Formula & Symmetry & System & Theory & Remark & Result & expt. \\
\hline
zirconium titanate & P2/c & - & PBE0 & - & theoretical bandgap 5.02 eV & ZrTiO4 (alloy, Pbcn): band gap = 3.65 eV (diffuse reflectance at room temperature) \\
(100) Si$_2$CN$_4$ surface & Aea2 & 11.1 Å thick film & optB88-vdW & doubtful: it includes the strain energy of another functional's geometry & E$_{surf}$ 1.42 J/m^2 & - \\